First-principles data

rev-vdW-DF2 run on GeSi2 (#156) finished: volume = 21 A^3/atom
PET-OMat-S+D3(BJ) (machine-learned potential) run on ordered In0.75Ga0.25Se (#156) finished: softest optical mode frequency at q = 0 (negative if unstable) = 17.94 1/cm
optB88-vdW run on In2GaAl2P5 (#8), (100) in-plane biaxial strain of +2.25% finished: harmonic mean of the directional hole effective masses = 0.263 m0
PBEsol run on wurtzite indium phosphide (#186) finished: volume = 25 A^3/atom [measured: InP (F-43m): volume 25.41 Å³/atom (diffraction)]
PBEsol run on CuSeO4 (Cmcm) finished: magnetic moment per atom = 0.2 μB/atom
PBEsol run on InBiS2 (#187), under an applied pressure of 6 GPa finished: volume = 24 A^3/atom
PET-OMat-S (machine-learned potential) run on MoNb6N7 (#166) finished: bulk modulus B = 266 GPa
PBE run on 6H-zinc selenide (#186) finished: crystal density = 5.069 g/cm3, average nearest-neighbor distance ⟨dNN⟩ = 2.485 Å, unit-cell edge length a = 4.057 Å, c-axis lattice parameter = 19.91 Å, average nearest-neighbor distance at the 4-coordinate Se site = 2.486 Å [measured: ZnSe (F-43m): density 5.26 g/cm³ (theoretical density)]
PBE run on ScTaGe4 (#22) finished: density of states N(E) averaged over approximately EF ± 0.2 eV = 0.352 states/eV per atom
CHGNet 0.3.0+D3(BJ) (machine-learned potential) run on Ca2ScAsO6 (I4/m) (remark: without LO-TO splitting) finished: highest Γ-point phonon frequency = 828 1/cm
MACE-MPA-0 (machine-learned potential) run on Fe2Co4SbSi (#166) (remark: without LO-TO splitting) finished: highest Γ-point phonon frequency = 355 1/cm
LDA run on SrCaZr2O6 (Imm2), at 5 GPa (remark: without LO-TO splitting) finished: highest Γ-point phonon frequency = 826 1/cm